Calculated properties

Calculations on TiPdAl2 in Fm-3m (at 4.5 GPa) with GGA-PBEsol yield a density of states within about 0.2 eV of the Fermi energy of 1.009 states/eV per atom, a Fermi velocity averaged over the Fermi surface of 2.451 10⁵ m/s and a spin polarisation in the vicinity of the Fermi level of 15.60 %.
Calculations on a two-dimensional structure of CrNbS<sub>4</sub> with GGA-PBEsol yield a density of states within about 0.2 eV of the Fermi energy of 0.455 states/eV per atom, a spin polarisation in the vicinity of the Fermi level of -50.43 % and a maximum spin magnetic moment on a single atom of 0.764 Bohr magnetons.
With revPBE, we obtain for body-centered cubic tungsten a density of states within about 0.2 eV of the Fermi energy of 0.456 states/eV per atom and a Fermi velocity averaged over the Fermi surface of 7.930 10⁵ m/s.
Calculations on ScTaPd<sub>6</sub> in P4/mmm with PW91 (remark: doubtful) yield a density of states within about 0.2 eV of the Fermi energy of 0.240 states/eV per atom.
With PBE+D3, we obtain for In<sub>2</sub>NP in P3m1 (uniaxial [1-100] strain of +1.6%) a density of states within about 0.2 eV of the Fermi energy of 0.119 states/eV per atom, an energy difference ΔE with respect to the unstrained lattice of 1.222 meV per atom and a σ<sub>uniaxial</sub> (tensile > 0) of 1.265 GPa.
As measured, FeNi (alloy, Fm-3m) has an ordered moment of 2.6 μB (for Fe, neutron diffuse scattering). Calculations on L10 FeNi in P4/mmm with LDA (VWN) yield a density of states within about 0.2 eV of the Fermi energy of 0.699 states/eV per atom, a Fermi velocity averaged over the Fermi surface of 4.224 10⁵ m/s, a spin polarisation in the vicinity of the Fermi level of -21.40 % and a maximum spin magnetic moment on a single atom of 2.472 Bohr magnetons.
Calculations on Cd<sub>3</sub>PAs in P-6m2 with GGA-PBE yield a density of states within about 0.2 eV of the Fermi energy of 0.082 states/eV per atom.
With GGA-PBE, we obtain for Re<sub>2</sub>S<sub>3</sub>Se in P3m1 a density of states within about 0.2 eV of the Fermi energy of 0.770 states/eV per atom.